DFT results

Rb2NaAsF6 (Fm-3m)
functional: r2SCAN with spin–orbit coupling
r2SCAN gap with the coupling: 4.99 eV

RbHgClF2 (P4/mmm, No. 123)
functional: r2SCAN with spin–orbit coupling
r2SCAN gap with the coupling: 0.67 eV

Tl5NpO6 (C2/m)
functional: r2SCAN with spin–orbit coupling
r2SCAN gap with the coupling: 0.85 eV

Ba3LaBiS6 (R-3c, No. 167)
functional: r2SCAN with spin–orbit coupling
r2SCAN gap with the coupling: 2.15 eV

K3(CO3)F (R-3c, No. 167)
functional: r2SCAN with spin–orbit coupling
r2SCAN gap with the coupling: 4.68 eV

Sr4PS2Cl (I4/mmm, No. 139)
functional: r2SCAN with spin–orbit coupling
r2SCAN gap with the coupling: 1.50 eV

CaSiF6·2H2O (P21/c, No. 14)
functional: r2SCAN with spin–orbit coupling
r2SCAN gap with the coupling: 7.60 eV

Pb4InSb3O13 (R3m)
functional: r2SCAN with spin–orbit coupling
r2SCAN gap with the coupling: 1.64 eV

BaMg5Bi4 (P-3m1, No. 164)
functional: r2SCAN with spin–orbit coupling
r2SCAN gap with the coupling: 0.00 eV

SrLaAgS3 (Cmcm)
functional: r2SCAN with spin–orbit coupling
r2SCAN gap with the coupling: 2.25 eV

K4MgBr6 (R-3c, No. 167)
functional: r2SCAN with spin–orbit coupling
r2SCAN gap with the coupling: 4.80 eV

ordered AgInTe1.5S0.5 (C2, No. 5)
functional: r2SCAN with spin–orbit coupling
r2SCAN gap with the coupling: 0.51 eV

HgIF (P21/m, No. 11)
functional: r2SCAN with spin–orbit coupling
r2SCAN gap with the coupling: 0.97 eV

Li2SrCu2N2 (I41/amd, No. 141)
functional: r2SCAN with spin–orbit coupling
r2SCAN gap with the coupling: 0.12 eV

SrAg2ZrF8 (Pmmm)
functional: r2SCAN with spin–orbit coupling
r2SCAN gap with the coupling: 2.86 eV

Ba8Bi4O17 (Cm, No. 8)
functional: r2SCAN with spin–orbit coupling
r2SCAN gap with the coupling: 1.29 eV

Be2Te7Cl6 (Pnnm, No. 58)
functional: r2SCAN with spin–orbit coupling
r2SCAN gap with the coupling: 1.20 eV

GeI2 (germanium diiodide) (P63mc, No. 186)
functional: r2SCAN with spin–orbit coupling
r2SCAN gap with the coupling: 2.08 eV
measured: GeI2 (P-3m1): band gap 2.59 eV (optical measurement)

LiPdPaS3 (Cmcm, No. 63)
functional: r2SCAN with spin–orbit coupling
r2SCAN gap with the coupling: 0.65 eV

MgZrO3 (Pnma)
functional: r2SCAN with spin–orbit coupling
r2SCAN gap with the coupling: 4.56 eV

CsBaScBr6 (P-31c, No. 163)
functional: r2SCAN with spin–orbit coupling
r2SCAN gap with the coupling: 3.81 eV

FrKNaSb (P-3m1, No. 164)
functional: r2SCAN with spin–orbit coupling
r2SCAN gap with the coupling: 0.55 eV

KAlH2 (Cmcm)
functional: r2SCAN with spin–orbit coupling
r2SCAN gap with the coupling: 1.40 eV

Sr8AuP5 (I-4, No. 82)
functional: r2SCAN with spin–orbit coupling
r2SCAN gap with the coupling: 1.07 eV